Calculated properties

We ran SevenNet-l3i5+D3(BJ) (machine-learned potential) on LiRuF6 (P312, no. 149) (under biaxial strain of +2.4% in the (0001) plane) and found that its V/N is 12 Å³/atom.
We ran Stillinger-Weber (force field) on Cd4SSeTe2 (R3m, no. 160) and found that its V/N is 30 Å³/atom.
When AuInS2 (R-3m) (-1% uniaxial strain along [0001]) is calculated with PBEsol, the V/N is 23 Å³/atom.
When Cs2MgPbS4 (I-42m, no. 121) is calculated with HSE06, the V/N is 31 Å³/atom.
We ran MACE-MPA-0 (machine-learned potential) on HfMoZrCN2 (Cmcm, no. 63) (at a pressure of 8 GPa) and found that its V/N is 11 Å³/atom.
When Hg3ZnS2Te2 (Pmm2, no. 25) (under biaxial strain of -2.4% in the (001) plane) is calculated with r²SCAN+D3(BJ), the V/N is 28 Å³/atom.
When InGaPSb (Pmm2, no. 25) is calculated with HSE12s, the V/N is 27 Å³/atom.
We ran optPBE-vdW on NbSiSe (P4/nmm, no. 129) and found that its V/N is 19 Å³/atom.
When MnGa2S4 (I-4) (-1.5% biaxial strain in the (001) plane) is calculated with r2SCAN, the V/N is 22 Å³/atom. When unstrained MnGa2S4 (C2/c) is measured, the volume is 20.77 Å³/atom (diffraction).
We ran WC on Li2SnO3 (Cmmm) and found that its V/N is 11 Å³/atom.
We ran PBEsol on BaCu2TiO3Se (P1, no. 1) and found that its V/N is 17 Å³/atom.
We ran r2SCAN on YLuGe2O7 (C2, no. 5) and found that its V/N is 14 Å³/atom.
We ran MEAM (force field) on CoPd5 (P-62m, no. 189) (under biaxial strain of +1.5% in the (10-10) plane) and found that its V/N is 14 Å³/atom.
We ran r2SCAN on Sc2O2S (C2/c, no. 15) and found that its V/N is 14 Å³/atom. When Sc2O2S (P63/mmc) is measured, the volume is 13.43 Å³/atom (diffraction).
We ran optB88-vdW on Ge5Sn3 (R3m, no. 160) and found that its V/N is 29 Å³/atom.
When BTe (Fmm2, no. 42) is calculated with rev-vdW-DF2, the V/N is 21 Å³/atom.
When L10 VRh is calculated with r2SCAN, the V/N is 13 Å³/atom. Experiment gives VRh (P4/mmm) a volume of 13.58 Å³/atom (diffraction).
When YNi4Ge (Cmmm, no. 65) is calculated with AM05, the V/N is 14 Å³/atom.
When VMnAl2 (F-43m) (-2% uniaxial strain along [110]) is calculated with HSE06, the V/N is 12 Å³/atom.
We ran PBEsol on Ba3Fe2PbO9 (P-3m1, no. 164) (remark: not the ground state) and found that its V/N is 13 Å³/atom.
When Sr2Si2AsP3 (C2, no. 5) is calculated with r2SCAN, the V/N is 24 Å³/atom.
We ran LDA on BaMg4Pb2Si (P4/mmm) and found that its V/N is 26 Å³/atom.
We ran vdW-DF2 on SrZn4Pd (P-6m2, no. 187) and found that its V/N is 21 Å³/atom.
When LiCuSe (P-6m2) is calculated with vdW-DF, the V/N is 20 Å³/atom.
When TiSTe (P-6m2, no. 187) (at a pressure of 1.5 GPa) is calculated with LDA, the V/N is 20 Å³/atom.
We ran PET-MAD-S 1.6+D3(BJ) (machine-learned potential) on InS (R3m, no. 160) and found that its V/N is 26 Å³/atom. In the lab, InS (Pnnm) shows a volume of 23.29 Å³/atom (diffraction).
When Nb2Mo3 (R-3m, no. 166) (at a pressure of 6 GPa) is calculated with HSE06, the V/N is 16 Å³/atom.
We ran r2SCAN on CoCu5 (C2/m, no. 12) and found that its V/N is 12 Å³/atom.
When K2RuO2F (P-3m1, no. 164) is calculated with BEEF-vdW, the V/N is 15 Å³/atom.
We ran AM05 on Ta2W3Ti4 (P-3m1, no. 164) and found that its V/N is 16 Å³/atom.
When Ni2SiO4 (Fd-3m) (-1.6% biaxial strain in the (110) plane) is calculated with Hartree-Fock, the V/N is 9 Å³/atom. In the lab, unstrained Ni2SiO4 (Fd-3m) shows a volume of 9.30 Å³/atom (293 K, diffraction).
We ran LDA on Y3As2Se (C2/m, no. 12) and found that its V/N is 23 Å³/atom.